{"compound": "ordered Hg0.5Zn0.5S", "space_group": "No. 156", "system": "(0001) in-plane biaxial strain of -3.6%", "method": "DFT-PBEsol", "energy relative to the unstrained structure [meV/atom]": 20.06, "avg. in-plane stress (+ = tension) [GPa]": -4.028}
{"compound": "BiSbSe2Te", "space_group": "R3m", "method": "SevenNet-l3i5+D3(BJ) (machine-learned potential)", "arithmetic mean of the Voigt and Reuss shear moduli [GPa]": 15.82, "VRH Young's modulus [GPa]": 40.99, "elastic tensor component C11 [GPa]": 66.56, "elastic tensor component C12 [GPa]": 27.85, "elastic tensor component C13 [GPa]": 24.49, "elastic tensor component C33 [GPa]": 33.79}
{"compound": "Y2PTe2S", "space_group": "No. 164", "method": "DFT-r2SCAN", "D_calc [g/cc]": 5.558, "mean distance to the closest neighbouring atom [angstrom]": 2.814, "lattice constant a [angstrom]": 3.956, "lattice constant c [angstrom]": 10.94, "⟨d_NN⟩ (P site, 6-fold coordination) [angstrom]": 2.905}
{"compound": "Li2HOI", "space_group": "No. 62", "system": "shear strain of +5.4% between the [100] and [010] directions", "method": "PBE0@PBE", "calculated band gap [eV]": 6.05}
{"compound": "B2 RuTi", "space_group": "Pm-3m", "method": "DFT-r2SCAN", "ΔH_f [eV per atom]": -0.85, "measured": "formation enthalpy -154 kJ/mol (calorimetry)"}
{"compound": "MoVS2Se2", "space_group": "No. 187", "method": "PBE+D3(BJ)", "volume per atom [A^3/atom]": 18.2}
{"compound": "BiSbS3", "system": "isolated sheet", "method": "DFT-PBEsol", "remark": "without LO-TO splitting", "highest-frequency Γ mode without LO–TO splitting [1/cm]": 276}
{"compound": "Cs5RbBr6", "space_group": "No. 10", "system": "-1.6% strain applied along the [100] axis", "method": "DFT-PBE", "energy relative to the unstrained structure [meV/atom]": 0.624, "applied uniaxial stress (σ > 0 for tension) [GPa]": -0.284}
{"compound": "InAlO3", "space_group": "No. 194", "system": "(0001) in-plane biaxial strain of +0.75%", "method": "LAK", "hole effective mass (harmonic mean over directions) [m0]": 1.501, "energy relative to the unstrained structure [meV/atom]": 0.950, "avg. in-plane stress (+ = tension) [GPa]": 2.377}
{"compound": "MgAgZn2", "space_group": "Fm-3m", "system": "at 4 GPa", "method": "PBE+D3(BJ)", "D(E) averaged from about 0.2 eV below to about 0.2 eV above E_F [states/eV per atom]": 0.222, "average band velocity magnitude at E_F [10⁵ m/s]": 13.21}
{"compound": "CuSe2NbO7", "space_group": "Cmcm", "method": "LDA+U", "hole effective mass (harmonic mean over directions) [m0]": 2.258}
{"compound": "Ba5V3Cr2O15", "space_group": "No. 8", "method": "PBE+U", "largest atomic spin magnetic moment [Bohr magnetons]": 2.860}
{"compound": "BaCdF2Cl2", "space_group": "R-3m", "method": "PBE+D4", "calculated lowest direct bandgap [eV]": 2.991}
{"compound": "ordered Hf0.5Ti0.5O2", "space_group": "No. 119", "system": "(001) in-plane biaxial strain of +1%", "method": "DFT-PBEsol", "lowest optical-branch frequency at the BZ center (negative for an imaginary mode) [1/cm]": -146.8, "one-third of the trace of the high-frequency dielectric tensor": 5.441, "n_avg (long-wavelength limit, mean over directions)": 2.333, "optical birefringence (extraordinary minus ordinary)": -0.141, "measured": "Hf0.5Ti0.5O2 (orthorhombic, Pbcn): refractive index 2.2 (film, at 550 nm, annealed, XPS Hf:Ti 0.38:0.62)"}
{"compound": "Al4PAs2Sb", "space_group": "Pmm2", "system": "+1% biaxial strain in the (001) plane", "method": "DFT (LDA)", "electron effective mass m* [m0]": 0.26}
{"compound": "TiW", "space_group": "No. 65", "system": "+1.6% biaxial strain parallel to (010), zero out-of-plane strain", "method": "MACE-MPA-0 (machine-learned potential)", "remark": "without LO-TO splitting", "highest-frequency Γ mode without LO–TO splitting [1/cm]": 193}